As1 Ga1 In2 P2 (Cm)
functional: PBEsol
remark: without LO-TO splitting
ω_max(Γ): 348 1/cm

LiYPdSn intermetallic (F-43m)
functional: PBEsol
remark: without LO-TO splitting
ω_max(Γ): 340 1/cm

GaAl2NAs2 (Imm2)
functional: PBEsol
remark: without LO-TO splitting
ω_max(Γ): 698 1/cm

calcium metagermanate perovskite (Pnma), uniaxially strained by +1% along [001]
functional: r²SCAN+D3(BJ)
remark: without LO-TO splitting
ω_max(Γ): 803 1/cm

As2 In4 N1 P1 (P3m1), (10-10) in-plane biaxial strain of +1.5%
functional: SevenNet-0 (machine-learned potential)
remark: without LO-TO splitting
ω_max(Γ): 452 1/cm

silver hafnium niobium oxide AgHfNbO5 (C2/c), using the AgHfVO5 cell parameters
functional: r²SCAN
remark: doubtful: it relaxed to a cell whose proportions differ from the given one's by over 8%; without LO-TO splitting
ω_max(Γ): 926 1/cm

V2GaC MAX phase, uniaxially strained by +1.2% along [11-20]
functional: HSE06
remark: without LO-TO splitting
ω_max(Γ): 717 1/cm

Zr2Ni2Sn intermetallic (Cmmm), ε_biax = +1.5% in the (010) plane, all other strains zero
functional: PBEsol
remark: without LO-TO splitting
ω_max(Γ): 246 1/cm

CaPdAl6 intermetallic (P4/mmm)
functional: MACE-MPA-0 (machine-learned potential)
remark: without LO-TO splitting
ω_max(Γ): 364 1/cm

Cu2In (Fd-3m)
functional: HSE06
remark: without LO-TO splitting
ω_max(Γ): 278 1/cm

cadmium tin sulfide CdSn4S5 (R-3m)
functional: PBEsol
remark: doubtful: differences from other cells or methods may come from unequal k-meshes, smearings or other settings; without LO-TO splitting
ω_max(Γ): 233 1/cm

2H-tantalum(IV) sulfide, (0001) in-plane biaxial strain of -1.5%
functional: HSE06+D3(BJ)
remark: without LO-TO splitting
ω_max(Γ): 428 1/cm
experiment: unstrained TaS2 (2H, P63/mmc): highest zone-centre phonon 404 cm⁻¹ (single crystal, 300 K, Raman spectroscopy)

vanadium silicide V2Si (I4/mcm)
functional: SevenNet-l3i5 (machine-learned potential)
remark: without LO-TO splitting
ω_max(Γ): 454 1/cm

calcium gallium silicide CaGa2Si2 (P6_3/mmc)
functional: PET-OMAD-S (machine-learned potential)
remark: without LO-TO splitting
ω_max(Γ): 320 1/cm

cobalt lead fluoride CoPbF6 (R-3)
functional: PET-OMat-S (machine-learned potential)
remark: without LO-TO splitting
ω_max(Γ): 462 1/cm

ordered GaTe0.75Se0.25 (P3m1)
functional: r²SCAN+D3(BJ)
remark: without LO-TO splitting
ω_max(Γ): 294 1/cm